First-principles data

According to r²SCAN, TiMn2Ni4Al (space group P4/mmm) has a net magnetization of 1.17 μB per atom.
According to r²SCAN, MnSrGe (space group Amm2, #38) (remark: the magnetic order is undecided) has a net magnetization of 0.47 μB per atom.
At the PBE level, CaCs2F4 (space group I4/mmm, #139) shows a net magnetization of 0.00 μB per atom.
At the r²SCAN level, Ti8Co16Ga7C2 (space group I4/mmm) (remark: the magnetic order is undecided) shows a net magnetization of 0.33 μB per atom.
According to PBE, RbGd2AsS2 (space group P-3m1) has a net magnetization of 0.00 μB per atom.
At the r²SCAN+U level, cubic double perovskite Sr2MnMoO6 (space group Fm-3m) shows a net magnetization of 0.00 μB per atom.
At the r²SCAN level, Th3Be2Ge2C (space group R-3m) shows a net magnetization of 0.00 μB per atom.
At the r²SCAN level, Nb2Mo2Fe3 (space group P6/mmm) shows a net magnetization of 0.00 μB per atom.
At the r²SCAN level, CrYbAs (space group P4/nmm, #129) shows a net magnetization of 0.00 μB per atom.
According to HSE06+D3, CsLa2Br5 (space group I4/mcm) has a net magnetization of 0.00 μB per atom.
At the r²SCAN level, Bi2Fe2Al2O9 (space group Pbam) shows a net magnetization of 0.00 μB per atom.
At the r²SCAN+rVV10 level, Ti2PdO6 (space group P-31m, #162) shows a net magnetization of 0.00 μB per atom.
According to r²SCAN+rVV10, gadolinium hydroxide (Gd(OH)3) (space group R3c, #161) has a net magnetization of 0.00 μB per atom. Experiment gives Gd(OH)3 (P63/m) a saturation moment per atom of 0.9986 μB (powder, in a saturating field, 2 K, SQUID magnetisation).
At the PBE+U level, FeLiF4 (space group P-421m, #113) shows a net magnetization of 0.00 μB per atom.
At the r²SCAN level, In3AlF6 (space group Immm) shows a net magnetization of 0.00 μB per atom.
At the r²SCAN+rVV10 level, AlHS2 (space group Cmc21, #36) shows a net magnetization of 0.00 μB per atom.